Calculated properties

With r2SCAN-L, we obtain for Co1 Fe1 Si2 Y1 (space group I-4m2) a DOS within ~0.4 eV of EF of 0.539 states/eV per atom.

With WC, we obtain for Hg3 Se2 Te2 Zn1 (space group P3m1) an E_f of -0.24 eV per atom.

With r2SCAN+rVV10, we obtain for Mn1 S1 Se1 (space group P-3m1) (4 + 4 superlattice) a ρ_calc of 4.688 g cm⁻³, a mean distance to the closest neighbouring atom of 2.403 Å, a unit-cell edge length a of 3.455 Å, a lattice constant c of 22.74 Å, a mean separation ⟨d⟩ between sulfur and its 3 closest neighbors of 2.357 Å and a mean separation ⟨d⟩ between selenium and its 3 closest neighbors of 2.469 Å.

With HSE06, we obtain for Ge2 Ir1 Rh1 (space group Pmc21) (1 + 1 superlattice) (remark: doubtful: it relaxed to a cell whose proportions differ from the given one's by over 8%) a computed electronic band gap of 0.00 eV.

Calculations on Ir2 Mg1 Sn2 (space group Pmmn) with MACE-MPA-0 (machine-learned potential) yield an E_f of -0.34 eV per atom.

Calculations on Au1 Co1 Cu1 Ni2 (space group P4mm) (1 + 1 superlattice) with EAM (force field) yield a VRH shear modulus G of 45.48 GPa, an aggregate Young's modulus Y (VRH) of 122.8 GPa, a ν (Hill average) of 0.350, a polycrystalline longitudinal sound velocity of 4.122 km s⁻¹, a vt (polycrystal) of 1.980 km s⁻¹ and a θD from the mean sound velocity of 285.5 K.

With HSEsol+SOC, we obtain for ordered Nb2Se1.5S1.5 (space group Pm) (1 + 1 superlattice) (remark: doubtful: the cell's symmetry or starting geometry may have kept it from a lower structure) a DOS within ~0.4 eV of EF of 0.341 states/eV per atom.

Calculations on LaAuO3 (space group Ama2) with rSCAN (remark: doubtful: it includes the strain energy of another functional's geometry) yield an E_f of -2.14 eV per atom.

With r2SCAN, we obtain for A15 Ti3Pt a volume per atom of 15.9 Å³ per atom. As measured, Ti3Pt (Pm-3n) has a volume of 15.91 Å³/atom (diffraction).

Calculations on InBiTeSe (space group R-3m) (2 + 2 superlattice) with r2SCAN yield an elastic modulus C44 of 33.40 GPa, a ν (Hill average) of 0.243, a polycrystalline longitudinal sound velocity of 2.999 km s⁻¹, a vt (polycrystal) of 1.747 km s⁻¹ and a θD from the mean sound velocity of 183.5 K.

With PET-OMat-S (machine-learned potential), we obtain for RuN2 (space group Pnnm) a volume per atom of 9.1 Å³ per atom.

Calculations on Hf2Zr2C (space group P4/mmm) (1 + 1 superlattice) with PET-OMAD-S (machine-learned potential) yield a volume per atom of 18.8 Å³ per atom.